First-principles data

With PET-OMAD-S (machine-learned potential), we obtain for MgO (R3m, rhombohedral) a V/N of 12.0 Å³ per atom. Experimentally, MgO (Fm-3m) has a volume of 9.34 Å³/atom (296 K, diffraction).

Calculations on CaMgYZn (P4mm, tetragonal) with PET-OMat-S (machine-learned potential) (remark: doubtful: it relaxed to a cell whose proportions differ from the given one's by over 8%) yield a lowest Γ-point phonon frequency excluding acoustic modes (imaginary reported as negative) of 110.3 1/cm.

Calculations on HfZr2S4Se2 (P-3m1, trigonal) with HSE06+D3(BJ) yield an E_f of -1.76 eV per atom.

Calculations on stannite Ag2ZnSiS4 with HISS yield a calculated minimum vertical band gap of 3.019 eV. Experiment gives Ag2ZnSiS4 (monoclinic, Pc) a band gap of 3.28 eV (direct).

With HSE06, we obtain for Ca4As2ClI (R-3m) a Debye temperature from elastic constants of 253.7 K.

With PBEsol, we obtain for Ni5Al3 (Cmmm, orthorhombic) (+2% biaxial strain in the (010) plane) (remark: without LO-TO splitting) a highest optical phonon frequency at Γ of 384 1/cm.

With PBEsol, we obtain for AgAlO2 (P63/mmc) (+2% uniaxial strain along [0001]) a lowest Γ-point phonon frequency excluding acoustic modes (imaginary reported as negative) of 56.99 1/cm, a direction-averaged optical dielectric constant of 6.049, an orientationally averaged refractive index in the long-wavelength limit of 2.460 and a signed birefringence (n_ε − n_ω) of -0.099.

Calculations on Rb2KNaAu4Se2S2 (Imm2, orthorhombic) with PBEsol (remark: doubtful: the cell and its end members may not have kept one structure) yield a ΔH_mix relative to RbKAu2SeS (Amm2) and RbNaAu2SeS (Amm2) of 3.605 meV per atom.

With PBEsol, we obtain for SnPtO4 (Cmmm) a V/N of 11.5 Å³ per atom.

With HISS, we obtain for Cs2LiTlCl6 (Fm-3m, cubic) a calculated minimum vertical band gap of 3.421 eV.

With MACE-MPA-0 (machine-learned potential), we obtain for IrCu (Pm-3m, cubic) an E_f of 0.30 eV per atom.

Calculations on LaAuO (P4/nmm) with vdW-DF yield a V/N of 22.0 Å³ per atom.

With r²SCAN, we obtain for LuSc2S3 (P-3m1, trigonal) (remark: doubtful) a ρ(300 K) of 37.3 uOhm cm.

Calculations on CdSnPAs (R3m) with r²SCAN yield an E_f of -0.15 eV per atom.

Calculations on TaGa (P21/m, monoclinic) with HSE06 yield a V/N of 16.2 Å³ per atom.

With PET-OMat-S (machine-learned potential), we obtain for GaSb6P2As5 (R3m, rhombohedral) a C11 of 57.16 GPa, a C12 of 73.14 GPa, a C13 of 8.52 GPa, a C33 of 29.14 GPa and a C44 of 13.85 GPa.

Calculations on SrAu2In (R-3m) with PBEsol yield a Debye temperature from elastic constants of 173.4 K.

With PET-OMat-S (machine-learned potential), we obtain for Mg4Hg3S6Se (R3m) (at 1 GPa) a V/N of 24.7 Å³ per atom.

Calculations on Al2Tl2SSe3 (P3m1, trigonal) (-2% biaxial strain in the (0001) plane) with HISS yield a V/N of 22.1 Å³ per atom.

Calculations on Ca2Cu2PAs (P-6m2, hexagonal) with PBEsol yield a calculated VBM–CBM gap of 0.00 eV.

With SevenNet-l3i5 (machine-learned potential), we obtain for ZnPb2Se3 (P-3m1, trigonal) (remark: without LO-TO splitting) a highest optical phonon frequency at Γ of 152 1/cm.

With PBEsol, we obtain for Pd4Ni (Immm, orthorhombic) (on the lattice of Rh4Ni) a D(E) averaged from about 0.2 eV below to about 0.2 eV above E_F of 1.641 states/eV per atom, a spin polarization ratio near the Fermi energy of -45.82 % and a largest on-site spin moment of 0.886 Bohr magnetons.

With PBEsol, we obtain for Ra2ZrSnO6 (Fm-3m, cubic) (+1% biaxial strain in the (001) plane) a lowest Γ-point phonon frequency excluding acoustic modes (imaginary reported as negative) of 88.94 1/cm, a direction-averaged optical dielectric constant of 4.817, an orientationally averaged refractive index in the long-wavelength limit of 2.195 and a signed birefringence (n_ε − n_ω) of 0.000.

Calculations on L21 LaAg2In with LDA+U yield a V/N of 21.7 Å³ per atom. Experiment gives it a volume of 22.90 Å³/atom (diffraction).

With SevenNet-0 (machine-learned potential), we obtain for WTiN (C2/m, monoclinic) a lowest Γ-point phonon frequency excluding acoustic modes (imaginary reported as negative) of 113.6 1/cm.

Calculations on Ca3ZnO4 (Cmmm, orthorhombic) (-0.8% uniaxial strain along [001]) with r²SCAN yield an E_strained − E_unstrained of 0.370 meV per atom and a uniaxial tensile stress (negative in compression) of -1.192 GPa.

Calculations on Mg2CdZnSe2S2 (Amm2, orthorhombic) with MACE-MPA-0 (machine-learned potential) yield a B_0 of 50 GPa.

With r²SCAN, we obtain for Ba3CaTe4 (Cmmm, orthorhombic) (-1% biaxial strain in the (001) plane) an a-axis length of 9.670 Å, a lattice constant b of 13.67 Å, a unit-cell parameter c of 4.919 Å, a crystal density of 4.915 g cm⁻³, an average nearest-neighbour interatomic distance of 3.368 Å and a shortest center-to-vertex distance in the Ca coordination polyhedron of 3.292 Å.

With r2SCAN0, we obtain for stannite-type Cu2HgSnTe4 a calculated minimum vertical band gap of 1.274 eV.

With LDA, we obtain for TaPtGa (F-43m, cubic) a V/N of 17.5 Å³ per atom.

With LDA, we obtain for Sn2Pb2S2TeSe (Pm, monoclinic) an orientationally averaged effective hole mass (harmonic average) of 0.264 m0, an isotropic shear modulus μ (Hill approximation) of 20.61 GPa, an aggregate Young's modulus Y (VRH) of 51.95 GPa and a Hill-averaged Poisson ratio of 0.260.

Calculations on Ca2RhAgN (P4/mmm, tetragonal) with r²SCAN yield a D(E) averaged from about 0.4 eV below to about 0.4 eV above E_F of 0.366 states/eV per atom.